Calculated properties

TM gives ordered Ga0.2Al0.8As0.2Sb0.8 [R3m, rhombohedral] an enthalpy of formation of -0.07 eV per atom.
PBEsol predicts that Y2ScAg3O6 [C2/m, monoclinic] has an enthalpy of formation of -2.30 eV per atom.
PET-MAD-S 1.6 (machine-learned potential) gives TiRuAl2 [F-43m, cubic] an enthalpy of formation of -0.62 eV per atom.
LAK gives Pt5Zn [P4/mmm, tetragonal] an enthalpy of formation of -0.22 eV per atom.
optB88-vdW predicts that Ni2AuZn3 [P4/mmm, tetragonal] has an enthalpy of formation of -0.22 eV per atom.
r2SCAN gives YSc2In3S6 [C2/m, monoclinic] an enthalpy of formation of -1.56 eV per atom.
LDA predicts that lithium metaborate [C2/c, monoclinic] (remark: doubtful: it includes the strain energy of another functional's geometry) has an enthalpy of formation of -2.61 eV per atom. In experiments on LiBO2 (P21/c), the formation enthalpy is -1022 kJ/mol, or -2.648 eV per atom (at 298 K).
PET-OMat-S (machine-learned potential) predicts that Cs2MgTiTe4 [I-42m, tetragonal] has an enthalpy of formation of -0.90 eV per atom.
PBEsol+D3(BJ) gives CaTlO6I [P312] (remark: doubtful: it includes the strain energy of another functional's geometry) an enthalpy of formation of -1.31 eV per atom.
r2SCAN predicts that Fe2BiSbO8 [Immm, orthorhombic] (remark: not the ground state) has an enthalpy of formation of -1.37 eV per atom.
r²SCAN-L predicts that MgZr2C [P6_3/mmc, hexagonal] has an enthalpy of formation of -0.53 eV per atom.
LAK predicts that Mn3Ni [Pm-3m, cubic] (remark: doubtful: a missing or small moment may come from starting with too little spin, or none) has an enthalpy of formation of 0.88 eV per atom.
r²SCAN+rVV10 gives PbB2SO2F2 [Cm, monoclinic] an enthalpy of formation of -2.19 eV per atom.
r2SCAN gives BaMgNa2V2O8 [P-3, trigonal] an enthalpy of formation of -2.79 eV per atom.
PET-OMAD-S (machine-learned potential) predicts that Rb2AuCuS2 [C2/m, monoclinic] has an enthalpy of formation of -0.73 eV per atom.
r²SCAN+rVV10 gives Zr6CSb [R-3, rhombohedral] an enthalpy of formation of -0.50 eV per atom.
HSE06 predicts that MgBeSn2P2As2 [P1, triclinic] has an enthalpy of formation of -0.31 eV per atom.
r2SCAN gives copper antimony ditelluride [Pnma, orthorhombic] an enthalpy of formation of -0.10 eV per atom.
r2SCAN predicts that NaPbSeI [R3m] has an enthalpy of formation of -1.10 eV per atom.
PBEsol predicts that Ti4CO [P2/m, monoclinic] has an enthalpy of formation of -1.31 eV per atom.
AM05 gives strontium thioindate [I422, tetragonal] (remark: doubtful: it includes the strain energy of another functional's geometry) an enthalpy of formation of -0.96 eV per atom.
PBEsol+D4 gives cesium dibromoiodate(I) [R-3m, rhombohedral] an enthalpy of formation of -1.30 eV per atom.
LDA gives ZnBiI [Cmcm, orthorhombic] an enthalpy of formation of -0.34 eV per atom.
PET-OMat-S (machine-learned potential) predicts that Na2Mg2SbBi [P4mm] has an enthalpy of formation of -0.44 eV per atom.
RPA@r²SCAN gives InPd [P6_3/mmc, hexagonal] an enthalpy of formation of -0.50 eV per atom. In experiments on InPd (Pm-3m), the formation enthalpy is -122.8 kJ/mol (powder, 320 K, liquid-tin solution calorimetry).
LDA gives Y3Cu [P4/mmm] an enthalpy of formation of -0.08 eV per atom.
MACE-MPA-0 (machine-learned potential) gives Y3TaSe7 [Cmcm, orthorhombic] an enthalpy of formation of -1.36 eV per atom.
LDA gives Cd2HgZnS3Se [Pm] an enthalpy of formation of -0.58 eV per atom.
PBEsol gives VNb2CN2 [I4/mmm, tetragonal] an enthalpy of formation of -0.96 eV per atom.
AM05 predicts that KTlPbI4 [Cm, monoclinic] has an enthalpy of formation of -1.08 eV per atom.
HSE06 gives TiPdNiIn [F-43m, cubic] an enthalpy of formation of -0.52 eV per atom.
PET-OMat-S (machine-learned potential) predicts that CaAlIn [I4/mmm] has an enthalpy of formation of -0.29 eV per atom.